First-principles data

ordered Ga<sub>0.75</sub>Al<sub>0.25</sub>P<sub>0.25</sub>As<sub>0.75</sub> [Cm], +2.4% biaxial strain parallel to (010) by GW (G₀W₀@PBE) → computed band gap 1.38 eV
Sn<sub>2</sub>ZrPtS<sub>4</sub>Se<sub>4</sub>, two-dimensional structure, uniaxial strain ε<sub>yy</sub> = +3%, y in-plane and ⊥ shortest lattice vector by LAK → electron affinity 5.38 eV
Ta<sub>2</sub>IrCo<sub>5</sub> [Amm2], -3.6% biaxial strain parallel to (010) by GGA-PBEsol → volume 11.7 Å³/atom
Hf<sub>3</sub>Nb<sub>3</sub>C<sub>2</sub>N<sub>4</sub> [C2/m], ordering with C2/m symmetry, 33% of pairs unlike by r2SCAN meta-GGA → density of states within about 0.4 eV of the Fermi level 0.336 states/eV per atom, energy relative to the C2/m order with 50% unlike pairs 4.100 meV/atom
MoAg [Cmmm], -0.8% biaxial strain parallel to (001) by DFT-LDA → volume 15.2 Å³/atom
ordered InP<sub>0.6</sub>As<sub>0.4</sub> [R3m], ε<sub>biax</sub> = +2.4% in the (0001) plane, all other strains zero by GGA-PBEsol → energy relative to the unstrained cell 13.28 meV/atom, mean in-plane stress, positive in tension 3.184 GPa
InN [P63/mmc] by AM05 → volume 13.2 Å³/atom; vs experiment: InN (P63mc): volume = 15.39 Å³/atom (diffraction)
novgorodovaite (CaCH<sub>2</sub>O<sub>3</sub>Cl), -1% biaxial strain parallel to (001) by HSE06@PBE → computed smallest direct gap 5.252 eV
c-boron monoarsenide by GGA-PBE → bulk modulus 133 GPa; vs experiment: bulk modulus = 148 GPa (cubic)
KBiS2 [R-3m], on the lattice of TlBiS2 by revPBE (remark: without LO-TO splitting) → top optical phonon 240 cm-1
HfWO5 [Pmn21], +2% biaxial strain in the (100) plane by HSE06@PBE → computed smallest direct gap 2.748 eV
LaY [R-3m] by WC → computed band gap 0.00 eV; vs experiment: LaY (phase not stated): band gap = 0 eV (a metal, no gap)
ordered Zn<sub>0.5</sub>Hg<sub>0.5</sub>La<sub>2</sub>Se<sub>4</sub> [I-4] by PBEsol+U → computed band gap 1.41 eV
ordered Ba<sub>0.5</sub>Ca<sub>0.5</sub>Al<sub>3.5</sub>Ga<sub>0.5</sub> [P2], ε<sub>biax</sub> = +2% in the (010) plane, all other strains zero by GGA-PBE (remark: doubtful) → density of states within about 0.2 eV of the Fermi level 0.269 states/eV per atom
ordered Mg<sub>0.5</sub>Zn<sub>0.5</sub>O [R-3m], +3% uniaxial strain parallel to [11-20] by rigid-ion Morse (force field) → volume 9.4 Å³/atom
IrPt<sub>2</sub>Ni<sub>5</sub>Si<sub>8</sub> [Pm], +2.4% biaxial strain parallel to (001) by DFT-LDA → density of states within about 0.4 eV of the Fermi level 0.278 states/eV per atom